Calculated properties

At the MACE-MPA-0 (machine-learned potential) level, Co3Zn2B2 (Cmmm) (constrained to the Co3Al2B2 lattice) shows a modulus of rigidity (Hill average) of 86.40 GPa, a Young's modulus E in the Hill approximation of 228.6 GPa, a ν_VRH of 0.323, a polycrystalline longitudinal sound velocity of 6.405 km s⁻¹, a transverse acoustic velocity vT in polycrystalline form of 3.274 km s⁻¹ and a Debye temperature ΘD from the average sound velocity of 512.3 K. According to HSE06, MoNi3 (Pmmm) has a volume of 11.6 Å³/atom. When MoNi3 (Pmmn) is measured, the volume is 11.90 Å³/atom (diffraction).